formula	space group	case	lab value	functional	remark	result
In₂GaAlO₆	#187	(0001) biaxial strain, ε = -1.5%	-	PBE	-	energy relative to the unstrained cell 5.271 meV/atom; mean in-plane stress, positive in tension -4.847 GPa
TeSnO₄	#65	-	-	PBE	-	electron effective mass 0.44 m_e
LaPd₂As₂	#123	-	-	PW91	-	volume 20.4 Å³/atom
Pb₂ZrHfO₆	#107	-	-	PBEsol	-	electron effective mass 0.32 m_e
BiRuAl₂O₆	#146	under 5 GPa	-	r2SCAN	-	calculated band gap 0.00 eV
Ba₂LaRuO₆	#2	-	-	HSE06@PBE	-	magnetic moment 0.30 μB/atom
CoNi₂RhAl₄	#42	-	-	PBE	doubtful: it includes the strain energy of another functional's geometry	energy relative to the Pmmm order 4.328 meV/atom
Co₂NI	#156	-	-	PET-OMat-S (machine-learned potential)	-	elastic constant C44 23.82 GPa; Poisson's ratio (Hill average) 0.330; longitudinal speed of sound in a polycrystal 3.744 km/s; transverse speed of sound in a polycrystal 1.887 km/s; elastic Debye temperature 254.1 K
Cs4LiFeBr8	P4/mmm	+4.5% biaxial strain in the (001) plane	-	PET-OMat-S (machine-learned potential)	-	energy relative to the unstrained cell 7.071 meV/atom; mean in-plane stress, positive in tension 0.487 GPa
LaBiAl2O6	Fm-3m	-	-	PBEsol	-	lowest optical phonon at the zone centre (negative if imaginary) -194.5 cm⁻¹
Cd₂Sn₂S₃Te	#47	-	-	r2SCAN	-	calculated band gap 0.00 eV
PbTiCSn	#156	-	-	PET-OMat-S (machine-learned potential)	-	elastic constant C44 21.68 GPa; Poisson's ratio (Hill average) 0.308; longitudinal speed of sound in a polycrystal 3.710 km/s; transverse speed of sound in a polycrystal 1.952 km/s; elastic Debye temperature 233.9 K
LiIn	Pm-3m	-	LiIn (Fd-3m): volume 19.53 Å³/atom (diffraction)	MACE-MPA-0 (machine-learned potential)	-	volume 19.5 Å³/atom
CdGeS₃	#160	-	-	r2SCAN	-	density of states within about 0.2 eV of the Fermi level 0.389 states/eV per atom
Nb₂S₂SeTe	#156	P3m1-type order, 23% pairs of dissimilar atoms	-	PBE+D3(BJ)	doubtful	density of states within about 0.4 eV of the Fermi level 0.800 states/eV per atom
PdIn₃	#71	-	-	PBEsol	-	volume 22.2 Å³/atom
AgInSe₂	#166	-	a = 3.947, c = 19.884 Å (α-NaFeO2 type, 300 K, high-pressure phase, metastable at 1 bar); AgInSe2 (chalcopyrite, I-42d): density 5.81 g/cm³ (X-ray)	r2SCAN	-	density 7.005 g/cm³; mean distance to the nearest neighbour 2.806 Å; lattice constant a 3.966 Å; lattice constant c 19.87 Å; shortest distance from Ag to another atom 2.866 Å
TiNbCu₄	#38	(001) biaxial strain, ε = -0.5%	-	PBEsol	-	density of states within about 0.2 eV of the Fermi level 0.638 states/eV per atom; energy relative to the unstrained cell 0.492 meV/atom; mean in-plane stress, positive in tension -1.036 GPa
CoPd₃Ge₂Si₂	#6	-	-	MACE-MPA-0 (machine-learned potential)	-	formation energy -0.46 eV/atom
InAl₃P₂Sb₂	#6	-	-	PBE+D3	doubtful: the gap is so narrow that the bands may be crossed or inverted	calculated band gap 0.11 eV
PbSrHf₂O₆	#25	-	-	r2SCAN	doubtful	hole mass (harmonic mean over directions) 1.788 m_e
CdS	#186	lattice parameters set to CdSe values	unstrained CdS (P63mc): band gap 2.4 eV (bulk)	PBEsol	-	calculated band gap 0.74 eV
Al4AsSb3	P-43m	-	-	PBE	-	hole mass (harmonic mean over directions) 0.183 m_e; shear modulus (Hill average) 32.01 GPa; Young's modulus (Hill average) 79.72 GPa; elastic constant C11 82.56 GPa; elastic constant C12 36.89 GPa
InGaN₂	#187	-	-	r2SCAN	-	lattice constant a 3.573 Å; lattice constant c 4.769 Å; density 6.696 g/cm³; mean distance to the nearest neighbour 2.063 Å; shortest distance from Ga to another atom 2.063 Å